DFT results

ordered Cs3Ta0.5Nb0.5Se4 (No. 215) / PBEsol / energy of formation: -1.10 eV per atom
Lu3In5 (Cmmm), on the lattice of Sc3In5 / MACE-MPA-0 (machine-learned potential) / shear modulus (Hill average): 34.32 GPa / Young's modulus (Hill average): 89.71 GPa / Poisson's ratio (Hill average): 0.307 / longitudinal speed of sound in a polycrystal: 3.534 km/s / transverse speed of sound in a polycrystal: 1.865 km/s / elastic Debye temperature: 217.9 K
La3Rh2NiSn3 (No. 189) / SG4 / calculated band gap: 0.00 eV
1T-SiTe2 (No. 164) / r2SCAN+D3(BJ) / volume: 27.8 Å³ per atom
ordered Sn0.5Ge0.5As0.75P0.25 (No. 5) / PBEsol / volume: 23.4 Å³ per atom
SrRuN3 (Cmcm) / PBEsol / energy of formation: -0.34 eV per atom
LiNbIrGa (No. 216) / RPA@r2SCAN (remark: doubtful: it includes the strain energy of another functional's geometry) / energy of formation: -0.62 eV per atom
CoCr2Se4 (No. 12), +3% (001) biaxial strain / LDA / net moment: 0.93 μB per atom
VCu3 (No. 194) / OFR2 / density of states within about 0.2 eV of the Fermi level: 0.905 states/eV per atom / largest spin moment on one atom: 1.935 μB
Ga2SeTe2 (No. 44) / HSE06 / calculated smallest direct gap: 1.965 eV [expt.: Ga2SeTe2 (defect zincblende with ordered vacancy planes, F-43m): band gap = 1.22 eV (optical transmission and reflectance)]
Ag2ZnSiSe2Te2 (No. 5), under uniaxial strain of +2% in the [100] direction / MS0 / calculated smallest direct gap: 0.639 eV
PbSi6CGe6 (No. 8) / PET-OMAD-S (machine-learned potential) / volume: 20.2 Å³ per atom
Ga2SnTe (No. 122), under uniaxial strain of -1.5% in the [100] direction / r2SCAN / volume: 29.8 Å³ per atom
Sn3SSeTe (C2/m), C2 order with 57% unlike pairs / r2SCAN+rVV10 (remark: doubtful: it includes the strain energy of another functional's geometry) / energy relative to the Imm2 order: -7.087 meV/atom
V2W2Mo3 (No. 12) / LDA (VWN) / calculated band gap: 0.00 eV
Na2ThSb2 (No. 164), under +0.75% shear between [1-100] and [11-20] / PBEsol / calculated band gap: 0.85 eV
C14H10N4Te4 (P-1), at 1 GPa / HSE06+D3(BJ) / calculated band gap: 0.00 eV
Mo2Co3Si (P63/mmc) / WC (remark: doubtful: it includes the strain energy of another functional's geometry) / energy of formation: -0.33 eV per atom
KH2PO3Se (Cm) / r2SCAN / calculated band gap: 4.57 eV
ordered In0.6Ga0.4As0.6Sb0.4 (No. 119), under uniaxial strain of -0.8% in the [100] direction / PBEsol / volume: 28.3 Å³ per atom
PuRh3 (No. 221), +2% (110) biaxial strain / r2SCAN / volume: 16.0 Å³ per atom [expt.: unstrained PuRh3 (Pm-3m): volume = 16.51 Å³/atom (diffraction)]
C34H44 (P-1), at 1.5 GPa / HSE06+D3 (remark: doubtful) / hole mass (harmonic mean over directions): 5.706 m_e
YbPdAs (No. 189), external pressure of 4 GPa / r2SCAN (remark: doubtful: the pseudopotential, basis or grid may have caused an error) / change in volume: -3.689 %
FeCoPt5 (No. 160), under uniaxial strain of +1% in the [0001] direction / PBEsol / net moment: 0.89 μB per atom